formula	space group	case	theory	remark	result	experiment
CaGeSeO6	P312	-	DFT (r2SCAN)	-	electron effective mass m* 0.58 m0	-
TiZrVS6	P3m1	-	hybrid DFT (HSE06)	-	maximum site-projected spin moment 1.269 μB	-
HfCr6P4	P-6m2	-	DFT-PBEsol	-	V/N 12.1 Å³/atom	-
Ag2Ge3	P63/mmc	-	DFT (r2SCAN)	doubtful: it relaxed to a cell whose proportions differ from the given one's by over 8%	bulk modulus B0 70 GPa	-
CO₂	No. 14	-	DFT-PBEsol	without LO-TO splitting	highest optical phonon frequency at Γ 1410 cm^-1	CO2 (alpha-CO2 (cubic), Pa-3): highest zone-centre phonon 2344 cm⁻¹ (film, 65 K, infrared transmission spectroscopy)
LaFe2Sn	P63/mmc	-	MACE-MPA-0 (machine-learned potential)	-	C44 20.86 GPa; VRH Poisson's ratio 0.302; longitudinal acoustic velocity (polycrystalline average) 3.974 km/s; speed of sound (shear waves, polycrystal) 2.117 km/s; elastic Debye temperature θD 251.5 K	-
AlAsS2	P2/c	-	DFT (r2SCAN)	-	mean density of states in a window of roughly ±0.2 eV centred on EF 0.157 states/eV per atom	-
φ-AgIn₂	-	-	DFT (LDA)	-	mean density of states in a window of roughly ±0.2 eV centred on EF 0.380 states/eV per atom	-
Ti₃Co₂Cu₂	No. 139	at 6 GPa	DFT-PBEsol	-	volumetric change -3.429 %	-
NbRu₄Al₃	No. 123	-	LAK	-	V/N 14.3 Å³/atom	-
Nb₄Ga₃	No. 191	+0.5% [1-100] uniaxial strain	DFT-PBEsol	-	V/N 16.1 Å³/atom	-
TaCu₅	No. 12	-	DFT (r2SCAN)	-	formation energy 0.11 eV/atom	-